DFT results

SnSi₂Ge₃ (space group Imm2), point defect V_Ge⁰ (next to 2 Ge and 2 Sn), 30-atom cell, from the pure elements by PBE → formation energy 1.48 eV
LaNbO₄ (space group I4₁/a) by PBEsol → volume 13.8 Å^3/atom [lab value: LaNbO4 (C2/c): volume = 13.95 Å³/atom (diffraction)]